Simulation summary

[DFT (r2SCAN)] ZrTa6C7 in C2/m: d_min(Zr–first shell) = 2.292 Å, largest Zr–ligand distance in the first coordination shell = 2.299 Å
[DFT (PBEsol)] Na3ScCl6 in R-3: formation energy = -2.00 eV per atom
[hybrid DFT (HSE06)] strontium nitride in R-3c: calculated direct band gap = 1.175 eV
[PET-MAD-S 1.6 (machine-learned potential)] C4Nb2Zr3 in C2/m: bulk elastic modulus = 193 GPa
[MACE-MPA-0 (machine-learned potential)] NbPd4Ta in Cmmm, biaxially strained by -1% in the (001) plane: strain energy per atom = 4.689 meV atom⁻¹, avg. in-plane stress (+ = tension) = -4.713 GPa
[MACE-MPA-0 (machine-learned potential)] Mg3Pd12W in P4/mmm, at a pressure of 3 GPa: cell volume per atom = 15.3 Å³/atom
[PET-OMat-S (machine-learned potential)] Ta2MoGe2Si4 in C2, at 6 GPa: cell volume per atom = 14.4 Å³/atom
[DFT (LDA)] La4NiO8 in Cmmm, +0.5% uniaxial strain along [001]: calculated direct band gap = 0.602 eV
[HSE06+D3(BJ)] C14H12O8S4 in P-1, uniaxially strained by +1% along [001], zero transverse strain: calculated band-gap energy = 1.61 eV
[PET-OMat-S (machine-learned potential)] Pb2CdSnTe4 in P-1: formation energy = -0.34 eV per atom
[DFT (r2SCAN)] Fe3Pd3Pt2 in P-4m2: magnetic moment = 1.40 Bohr magnetons per atom
[DFT (r2SCAN)] CaCoF6 in R-3m: magnetic moment = 0.62 Bohr magnetons per atom
[DFT (PBEsol)] Sc3AlO in Pm-3m: bulk elastic modulus = 110 GPa
[r2SCAN+D3(BJ)] PtTe4Ti in P2/m, at a pressure of 0.5 GPa: cell volume per atom = 26.5 Å³/atom
[DFT (r2SCAN)] TiRu2MoN4 in P-3m1, at 9 GPa: cell volume per atom = 9.7 Å³/atom
[r2SCAN+rVV10] C16H11ClO in P1: cell volume per atom = 9.8 Å³/atom [measured: volume = 10.22 Å³/atom (100 K, diffraction)]
[mBJ] AlO8RbSe2 in P-3m1, at a pressure of 12 GPa: calculated direct band gap = 5.712 eV
[MACE-MPA-0 (machine-learned potential)] Ba2O6RuSr in R-3: polycrystalline shear modulus in the Voigt-Reuss-Hill approximation = 15.25 GPa, Young's modulus (Voigt–Reuss–Hill average) = 43.45 GPa, c11 = 130.8 GPa, c12 = 84.90 GPa, c13 = 73.55 GPa, c33 = 140.2 GPa
[vdW-DF-C09] FeHgO in C2/m, magnetic moments reversed on every other (010) plane (remark: doubtful: it includes the strain energy of another functional's geometry): energy relative to the ferromagnetically initialized state = 11.53 meV per Fe atom
[r2SCAN+D4+SOC] C18H12As4 in P-1 (remark: doubtful: it includes the strain energy of another functional's geometry): formation energy = 0.21 eV per atom
[SevenNet-0+D3(BJ) (machine-learned potential)] C5H8N4O4 in Cc, at a pressure of 2 GPa: lowest zone-center optical phonon frequency (negative if imaginary) = 70.33 cm⁻¹
[DFT (r2SCAN)] BaHfS4Sr in Cmmm, +1% (001) biaxial strain, out-of-plane dimension fixed (remark: doubtful): direction-averaged hole mass m_h (harmonic mean) = 0.900 m₀
[GLLB-SC] Al5As3InP3 in P3m1, -2.25% uniaxial strain parallel to [11-20]: direction-averaged hole mass m_h (harmonic mean) = 0.321 m₀
[DFT (r2SCAN)] Sc3RuRh2Ga3 in P-62m (remark: doubtful): density of electronic states g(E) within roughly 0.2 eV on either side of the Fermi level = 0.719 states/eV per atom
[MACE-MPA-0 (machine-learned potential)] Ge2Rb2Se5 in P2_1/c: polycrystalline shear modulus in the Voigt-Reuss-Hill approximation = 3.78 GPa, Young's modulus (Voigt–Reuss–Hill average) = 9.99 GPa, ν (Hill average) = 0.323, polycrystalline longitudinal elastic wave velocity v_l = 2.009 km s⁻¹, v_t (polycrystal) = 1.028 km s⁻¹, Debye temperature from elastic wave velocities = 103.2 K
[DFT (PBEsol)] Cr3Ta2 in I4/mmm, at the lattice parameters of V2Cr3: density of electronic states g(E) within roughly 0.2 eV on either side of the Fermi level = 0.549 states/eV per atom
[r2SCAN+rVV10] ZrVW in Imma, +2.4% uniaxial strain along [001]: calculated band-gap energy = 0.00 eV
[DFT (r2SCAN)] MnNbNi2 in I4/mmm: theoretical density = 8.642 g/cc, nearest-neighbor distance averaged over all atoms = 2.604 Å, unit cell dimension a = 3.683 Å, c = 7.514 Å, mean distance between the niobium site and the 12 closest atoms = 2.622 Å
[PET-OMat-S (machine-learned potential)] Al4GaSiY2 in Amm2: cell volume per atom = 19.2 Å³/atom
[hybrid DFT (HSE06)] Ge2MnO5 in P-1 (remark: not the ground state): maximum local spin moment = 4.605 Bohr magnetons
[PET-MAD-S 1.6 (machine-learned potential)] Ag2Lu in P6/mmm: lowest zone-center optical phonon frequency (negative if imaginary) = 60.06 cm⁻¹
[hybrid DFT (HSE06)] MgAg2SiTe4 in I-42m, -1.5% uniaxial strain along [110], other dimensions held: calculated direct band gap = 1.425 eV, direction-averaged hole mass m_h (harmonic mean) = 0.318 m₀, strain energy per atom = 1.196 meV atom⁻¹, σ_uniaxial (tensile > 0) = -1.030 GPa